Calculated properties

AgCuSi (F-43m) / PBEsol / volume 16 Å³/atom
tetragonal MoO2 / PET-OMat-S (machine-learned potential) / volume 12 Å³/atom; vs experimental value: volume 11.02 Å³/atom (diffraction)
alpha-N (Pa-3), external pressure of 2 GPa / r2SCAN+D3(BJ) (remark: doubtful: two programs disagree under rVV10) / volume 16 Å³/atom
Si5C3 (R3m) / GFN1-xTB (tight binding) / volume 14 Å³/atom
Nb3Ni2 (I4/mmm) / HSE06 / volume 15 Å³/atom
BaSr3Ag4Se6 (Cm) / N12 / volume 26 Å³/atom
Si3GeC6 (Cm), -1.5% biaxial strain in the (100) plane / PET-MAD-S 1.6 (machine-learned potential) / volume 10 Å³/atom
WMo3SSe7 (P3m1), at 4.5 GPa / GFN1-xTB (tight binding) / volume 18 Å³/atom
CoNiP (P4/nmm) / PBEsol / volume 11 Å³/atom
Be2Zn2TeSe3 (Pm), -1% isotropic strain within the (100) plane / PBEsol / volume 20 Å³/atom
ZnAsS3 (C2/m), +0.5% isotropic strain within the (001) plane / PET-MAD-S 1.6+D3(BJ) (machine-learned potential) / volume 21 Å³/atom
Hf2S (P6_3/mmc) / rev-vdW-DF2 / volume 19 Å³/atom